DFT results

At the GGA-PBEsol level, titanium substituting for tantalum (TiTa) in TaWMo (I4mm, No. 107) (1 out of 9) shows an average DOS within approximately ±0.4 eV of the Fermi level of 0.480 states/eV per atom.
According to AM05, ZrGe2Si3N8 (C2/m, No. 12) (remark: doubtful: it includes the strain energy of another functional's geometry) has a mixing enthalpy with respect to R-3m Ge3Si3N8 and R-3m Zr3Si3N8 of 69.64 meV atom⁻¹.
According to GGA-PBEsol, BaCd2Sb2 (P-3m1, No. 164) has an average DOS within approximately ±0.4 eV of the Fermi level of 0.049 states/eV per atom.
Experiment gives bulk AlSb (F-43m) a band gap of 1.68 eV (27 K). According to GGA-PBE, an AlSb(110) slab (F-43m, No. 216) (slab thickness = 8.7 Å) has a calculated VBM–CBM gap of 0.78 eV.
At the GGA-PBEsol level, an YCu(110) slab (Pm-3m, No. 221) (slab thickness = 12.1 Å) shows a surface formation energy of 1.21 J/m2.
According to PET-OMAD-S (machine-learned potential), a neutral vacant gallium site (VGa) (next to 2 Bi and 2 P) in Ga3P2Bi (I-4m2, No. 119) (pure-element reservoirs, 30-atom supercell) has an E_f of 0.80 eV.
According to LDA, an AlGa2As3(11-20) slab (P3m1, No. 156) (slab thickness = 10.0 Å) (remark: doubtful: it includes the strain energy of another functional's geometry) has a surface formation energy of 0.85 J/m2.
According to GGA-PBEsol, a (111) film of Fe3Pt (thickness ≈ 9 Å, Mn substituted for the outermost Fe) has a magnetic moment of 2.54 μ_B/atom.
According to SevenNet-0 (machine-learned potential), Pb2GeSi3C3Sn3 (Cm, No. 8) has a formation enthalpy of 0.53 eV atom⁻¹.
According to GGA-PBE, a TiMo(100) slab (Cmmm, No. 65) (slab thickness = 7.9 Å) has an avg. NN distance rNN of 2.599 Å, a separation of the film's two opposite outermost atomic planes of 6.224 Å and a minimum distance between any two atoms of 2.549 Å.
At the LDA level, Hf2CN (P4/mmm, No. 123) shows a cell volume per atom of 11.6 A^3/atom.
According to PET-OMAD-S+D3(BJ) (machine-learned potential), a sheet of Sb2SSeTe (R3m, No. 160) (3-layer) has an energy of cleavage of 0.71 J/m2.